First-principles data

HSE06@PBE gives a rutile GeO₂(100) slab (4.4 Å thin film) a calculated electronic band gap of 4.35 eV. Experimentally, bulk GeO2 (rutile, P42/mnm) has a band gap of 4.6 eV (single crystal, spectroscopic ellipsometry).
DFT (PBEsol) gives the (100) surface of TaVO4 (space group Cmmm) (6.6 Å film) an E_surf of 0.90 J/m^2.
AM05 predicts that Ta substituting for Ti in tetragonal SrTiO3 (space group I4/mcm) (1 in 8) (remark: doubtful: it includes the strain energy of another functional's geometry) has a substitution energy E_sub of 0.66 eV.
PET-OMat-S (machine-learned potential) predicts that GaAl₂N₃ (space group Cm) has a V/N of 11.0 Å³ per atom.
DFT (PBEsol) gives Hf2MoWO10 (space group Cm) a V/N of 13.5 Å³ per atom.
DFT (PBEsol) predicts that the (001) surface of SrCuO2 (space group Cmcm) (7.8 Å film) has an E_vac − E_VBM of 3.97 eV.
DFT (PBE) gives a (100) film of Ag3Sn (about 7 Å thick, with Cu for the outermost Ag) a WF of 4.34 eV.
Stillinger-Weber (force field) gives Cd4SSeTe2 (space group R3m) a shear modulus (VRH average) of 25.10 GPa, a Hill-averaged Young's modulus of 64.15 GPa, an elastic stiffness constant C11 of 81.96 GPa, an elastic stiffness constant C12 of 31.10 GPa, an elastic stiffness constant C13 of 29.35 GPa and an elastic stiffness constant C33 of 90.27 GPa.